Computed values

rhombohedral Li2BiAsO6 [R3] | DFT-LDA | CBM effective mass 0.45 m_e
Bi2Sb2S3Te3 [Cm], (010) surface, 4.1 Å film | r²SCAN | calculated E_g 1.70 eV
tetragonal ordered CdSi0.5Ge0.5As2 [I-4], neutral arsenic-on-cadmium antisite defect (site 1 of 2), supercell size: 32 atoms | r²SCAN | average displacement of first-nearest-neighbor atoms away from the defect site -0.040 Å | maximum atomic displacement in the host lattice 0.056 Å
TiSnSe4 [P-3m1] | optB88-vdW | average DOS within approximately ±0.4 eV of the Fermi level 0.273 states/eV per atom
CuRh2N2Cl2 [R3m] | GGA-PBEsol | a-axis lattice constant 6.207 Å | cell parameter along the c axis 17.24 Å
rhombohedral GaTe [R3m], sheet, 2-layer slab | r2SCAN+D3(BJ) (remark: doubtful) | ionization potential (IP) 5.10 eV [experiment: GaTe (C2/m): ionisation energy 4.95 eV]
Al4TeSeS2, sheet | HSE06@PBE | calculated max. energy gap near E_F 2.235 eV | calculated ε(lowest unoccupied) − ε(highest occupied) 2.235 eV
m-HfO2, zirconium substitutional on hafnium, 1 of 8 replaced | HSE06@PBE | calculated max. energy gap near E_F 5.837 eV | calculated ε(lowest unoccupied) − ε(highest occupied) 5.837 eV [experiment: undoped HfO2 (monoclinic, P21/c): band gap 5.8 eV]
Sn2GeSi [R3m] | GGA-PBEsol | average DOS within approximately ±0.2 eV of the Fermi level 0.194 states/eV per atom
WAl12 [Im-3], (001) surface, 7.6 Å film | GGA-PBEsol | work function 3.91 eV
CuPt-ordered In0.5Al0.5P [R3m], (11-20) surface, t_film = 10.1 Å | HSE06@PBE | calculated E_g 1.78 eV [experiment: In0.5Al0.5P (zincblende random alloy, F-43m): smallest direct gap 2.6 eV (film, low-temperature optical absorption)]
monoclinic OsSbSe [P2_1/c], (100) surface, t_film = 11.7 Å | SCAN (remark: doubtful: it includes the strain energy of another functional's geometry) | γ_surf 1.35 J/m^2
hexagonal ScZnSi [P-6m2], neutral boron interstitial, supercell size: 36 atoms | r²SCAN | maximum atomic displacement in the host lattice 0.320 Å
trigonal BeBr2 [P3_121], neutral bromine vacancy, Be-rich limit, 27-atom supercell | GGA-PBE | E_f 2.58 eV
cubic perovskite RbCdF3, neutral cadmium vacancy, supercell size: 40 atoms | GGA-PBEsol | average displacement of first-nearest-neighbor atoms away from the defect site 0.136 Å | maximum atomic displacement in the host lattice 0.252 Å
tetragonal Li2CN2 [I4/mmm], (100) surface, t_film = 3.7 Å | PBE0@PBE | ionization potential (IP) 6.17 eV